Formula; Symmetry; Case; Method; Remark; Result; measured
orthorhombic ordered Ta0.5Nb0.5As(010); Imm2, orthorhombic; d_slab = 5.2 Å; HSE06; -; calculated band gap 0.00 eV; -
In4Sb3As; P-43m; -; optB88-vdW; -; ΔH_mix relative to InSb (F-43m) and InAs (F-43m) 14.39 meV atom⁻¹; -
tetragonal Ni3Fe(100); I4/mmm, tetragonal; d_slab = 7.1 Å; LDA; -; calculated band gap 0.00 eV; -
monoclinic ordered Hf0.5Ti0.5Si2(001); C2/m, monoclinic; d_slab = 7.2 Å; PBE; -; "mean nearest-neighbor separation 2.493 Å; distance between the top and bottom atomic planes of the slab 5.531 Å; minimum interatomic distance 2.352 Å"; -
monoclinic Co2InSb(100); P21, monoclinic; d_slab = 4.9 Å; PBEsol; -; "mean nearest-neighbor separation 2.462 Å; distance between the top and bottom atomic planes of the slab 3.702 Å; minimum interatomic distance 2.355 Å"; -
tetragonal MgZn2O3; I-4m2, tetragonal; Va_O× center (next to 4 Zn), referenced to the elemental phases, 30 atoms per supercell, biaxial ε_∥ = -2.4% in (001); SevenNet-l3i5 (machine-learned potential); -; formation energy 3.82 eV; -
CrNiTe2; P-3m1; (11-20) surface, 6.0 Å film; PBE; doubtful; "electronic density of states near the Fermi level (within about 0.2 eV) 0.770 states/eV per atom; spin polarization near the Fermi level 10.97 %; largest atomic spin magnetic moment 3.101 Bohr magnetons"; -
hexagonal boron nitride; P-6m2, hexagonal; two-dimensional structure, 4 layers thick; rev-vdW-DF2; -; electron effective mass m* 0.53 m_e; -
W2MoS3Se3; Cm; sheet, 2 layers; HSE06@PBE; -; calculated minimum direct band gap 2.008 eV; -
tetragonal Fe2CoNi2(110); I4/mmm, tetragonal; d_slab = 7.0 Å; PBE; -; work function φ 4.34 eV; -
MgF2; -; (100) film, about 9 Å thick, with Cl for the outermost F; PBE; -; conduction band minimum below the vacuum level 3.88 eV; -
Ca4Te3Se; Pm-3m; Cl substituting for Se, 1 in 4; PBEsol; -; "a-axis length 6.200 Å; mean distance between the dopant and its 6 nearest neighbours 3.252 Å; change in cell volume per atom -0.276 %"; -
Sc4Ir7Si6; Im-3m; neutral N interstitial, 34-atom cell; r²SCAN; -; largest displacement magnitude among host-lattice atoms 0.263 Å; -
tetrataenite (FeNi); -; (110)-oriented surface, d_slab = 8.7 Å; AM05; doubtful: it includes the strain energy of another functional's geometry; surface energy γ 3.09 J m⁻²; -
monoclinic ordered NiGe0.25Si0.75; Pm, monoclinic; -; LDA; -; formation energy from the elements -0.48 eV atom⁻¹; -
CdCl2-type NiCl2; R-3m; sheet, 2 layers; rev-vdW-DF2; -; "mean nearest-neighbor separation 2.384 Å; distance between the outermost atomic planes 8.343 Å; mean spacing of neighbouring layers 5.712 Å"; -
BaSi2; P6/mmm; (11-20) surface, 16.4 Å film; r2SCAN+SOC; -; work function φ 3.05 eV; -
t-tellurium(0001); -; d_slab = 7.9 Å; PBE; doubtful; "mean nearest-neighbor separation 2.760 Å; minimum interatomic distance 2.760 Å"; -
In4AlAs5; I-4m2; (100) surface, 6.4 Å film; PBEsol; -; conduction band minimum below the vacuum level 4.70 eV; -
L10 PdPt; P4/mmm; (101) surface, 9.0 Å film; PBEsol; -; "mean nearest-neighbor separation 2.721 Å; distance between the top and bottom atomic planes of the slab 6.822 Å; minimum interatomic distance 2.702 Å"; -
trigonal VW2NbS8; P3m1, trigonal; -; PBE+D3(BJ); -; "a-axis length 3.187 Å; c 23.84 Å"; -
monoclinic Cs7K5In2As6; Pm, monoclinic; -; PBE; -; "mean bond length at the Cs site for 11-fold coordination 3.998 Å; mean bond length at the K site for 11-fold coordination 3.873 Å"; -
monoclinic antimony selenoiodide; P21/c, monoclinic; S_Se center, 1/12 substitution; rev-vdW-DF2; -; "a-axis length 4.139 Å; lattice parameter b 10.49 Å; c 8.715 Å; mean distance between the dopant and its 3 nearest neighbours 2.650 Å; change in cell volume per atom -0.457 %"; -
alpha-zirconium(0001); -; d_slab = 7.8 Å; PET-MAD-S 1.6 (machine-learned potential); -; surface energy γ 1.79 J m⁻²; Zr (α (hcp), P63/mmc): mean surface energy = 1.9 J/m²
HfZrSe3Te; P3m1; S substituting for Te, 1 in 4; r²SCAN; -; electronic density of states near the Fermi level (within about 0.4 eV) 0.116 states/eV per atom; -
beta-silicon nitride(0001); P63/m, hexagonal; d_slab = 4.4 Å; HSE06@PBE; -; calculated minimum direct band gap 2.782 eV; bulk Si3N4 (Fd-3m): band gap = 4.85 eV (powder, soft X-ray emission and absorption)
AlB2-type NbB2; P6/mmm; -; PBE; -; electronic density of states near the Fermi level (within about 0.4 eV) 0.316 states/eV per atom; -
Nb2TaMoS4Se4; -; sheet; WC; -; calculated band gap 0.00 eV; -
monoclinic In5Al2P7; Cm, monoclinic; -; PBEsol; -; "a-axis length 7.053 Å; lattice parameter b 4.072 Å; c 23.41 Å"; -
HfSiC2; R3m; (11-20) surface, 9.9 Å film; RPBE; -; IP 3.59 eV; -
Cd2ZnTe3; I-4m2; (100) surface, 9.0 Å film; PET-OMat-S (machine-learned potential); -; surface energy γ 0.19 J m⁻²; -
hexagonal tin dioxide; P6222, hexagonal; -; PBEsol; -; direction-averaged optical dielectric constant 3.056; SnO2 (P42/mnm): electronic permittivity = 4.05 (average over crystal directions)